First-principles data

| crystal | space group | system | theory | remark | result | expt. |
|---|---|---|---|---|---|---|
| BiSSbTe2 | - | sheet, parallel bilayer, Te-on-Sb stacking | PBE+D3(BJ) | doubtful | valence band maximum below the vacuum level 5.94 eV | - |
| SnTe2Zn | - | sheet, 2L, θ = 180°, Te atop Te | HSEsol | - | calculated minimum direct energy gap 1.057 eV | - |
| Sc2In | P63/mmc | - | vdW-DF2 | doubtful | electronic density of states near the Fermi level (within about 0.4 eV) 1.188 states/eV per atom | - |
| Pb4Pd | Ccce | - | RPBE | doubtful: it includes the strain energy of another functional's geometry | E_form -0.08 eV/atom | - |
| PtSe2 | - | sheet, two layers, parallel, Se over a deeper Se | r²SCAN | - | calculated electronic band gap 0.36 eV | - |
| Ba2O6TiZr | P4/mmm | 1:1 superlattice | PBEsol+SOC | doubtful | conduction-band effective mass 0.68 m0 | - |
| fluorite-type CoSi2 | Fm-3m | - | SevenNet-0 (machine-learned potential) | - | atomic volume 12.9 Å³/atom | volume 12.87 Å³/atom (diffraction) |
| Co6NiPd | Pmn21 | 2:2 superlattice | r²SCAN+rVV10 | doubtful: it includes the strain energy of another functional's geometry | E_form 0.04 eV/atom | - |